First-principles data

formula  space group  method  result  observed
mitrofanovite Pt3Te4  R-3m  r2SCAN+rVV10, harmonic  lowest wavenumber of the cell-doubling phonons calculated with r2SCAN (negative if imaginary) 21 1/cm; maximum Γ-point phonon frequency ω_max (r²SCAN, no non-analytic term correction) 178 1/cm; lowest zone-centre optical mode frequency calculated with r2SCAN (negative if imaginary) 30 1/cm; r²SCAN mean phonon frequency 126 1/cm; phonon zero-point energy computed with the r2SCAN functional 23.4 meV per atom; ratio of the frequencies just above and just below the lowest phonon gap in r2SCAN (1 for a gapless spectrum) 1  Pt3Te4 (R-3m): highest zone-centre phonon 187.2 cm⁻¹ (film, Raman)
Ag₂BeGeO₄  I4̄, #82  r²SCAN  density 6.37 g cm⁻³; signed distance to the hull of all other phases (positive above) 19 meV per atom; cohesive energy (E_coh) 4.57 eV/atom  -
Ca(BrO₃)₂·H₂O  P2₁/c, #14  r2SCAN0  static εr 6.2  -
NiIr₃Si₂  P4̄m2, #115  r²SCAN  majority-minus-minority spin polarisation of the current 0.00 %; smallest principal plasma frequency 6.41 eV; ωp (maximum over directions) 7.09 eV; ρλ figure of merit 8.0 10⁻¹⁶ Ω m²; (ρλ)_min (best transport axis) 7.5 10⁻¹⁶ Ω m²; ρλ along the worst axis 9.3 10⁻¹⁶ Ω m²  -